Within DFT-PBEsol, As_Se (site 3 of 3) in ordered CdS₀.₂₅Se₀.₇₅ in No. 6 (As doping level: 8.33%) is found to have a unit cell dimension a of 6.964 Å, a unit cell dimension b of 4.205 Å, a c of 7.395 Å, a ⟨d⟩ from the doped site to its 4 NNs of 2.572 Å and a ΔV/V (per-atom volumes) of -0.196 %.

Within DFT-PBEsol, Pt_Au in Au-Cu compound AuCu₃ in No. 187 (Pt doping level: 11.1%) (remark: doubtful) is found to have an electronic density of states near the Fermi level (within about 0.4 eV) of 0.305 states/eV per atom.

In the lab, AlN (P63mc) shows an ionisation energy of 9.5 eV (air-exposed epitaxial film, unchanged after sputter and anneal, synchrotron ARUPS). Within PBEsol+D3(BJ), a (101̄0)-oriented aluminium nitride surface (8.1 Å thick film) is found to have an E_vac − E_VBM of 5.68 eV.

Experiment gives BN (P63mc) a = 2.56, c = 4.23 Å (wurtzite). Within DFT-PBEsol, wurtzite boron nitride is found to have a unit cell dimension a of 2.541 Å and a c of 4.203 Å.

Within WC, a neutral In vacancy (next to 3 As and 1 P) in In2GaP2As in P3m1 (24-atom cell) is found to have a computed energy gap between occupied and unoccupied states of 0.000 eV.

Within MACE-MPA-0 (machine-learned potential), the lithium copper aluminum oxide LiCuAl₁₀O₁₆ in No. 10 is found to have a volume per atom of 9.3 Å³/atom.

The (101̄0) face of gold indium oxide AuInO₂ in No. 166 (4.8 Å thick film) was studied in DFT (r2SCAN), where its workfunction equals 5.67 eV.

InGaPAs in P3m1 was studied in DFT-PBE (remark: doubtful: the gap is so narrow that the bands may be crossed or inverted), where its computed band gap Eg equals 0.11 eV.

Within DFT (LDA), O_N (next to 3 Ge and 1 Zn) in zinc germanium dinitride in No. 160 (1 out of 14) (remark: doubtful: it includes the strain energy of another functional's geometry) is found to have a substitution energy E_sub of -0.67 eV.

a (101)-oriented copper(II) oxide surface in No. 131 (7.7 Å thick film) was studied in MACE-MPA-0 (machine-learned potential), where its surface energy equals 0.53 J/m2.

Measurements on Nb (Im-3m) find a volume of 17.98 Å³/atom (diffraction). niobium metal was studied in EAM (force field), where its volume per atom equals 18.1 Å³/atom.

Within PBE+D3(BJ), a 2D slab of ZrSSe in No. 156 (5-layer stack) is found to have a mean nearest-neighbour distance of 2.600 Å, a thickness d from the bottommost to the topmost atom of 26.62 Å and a mean interlayer distance of 5.892 Å.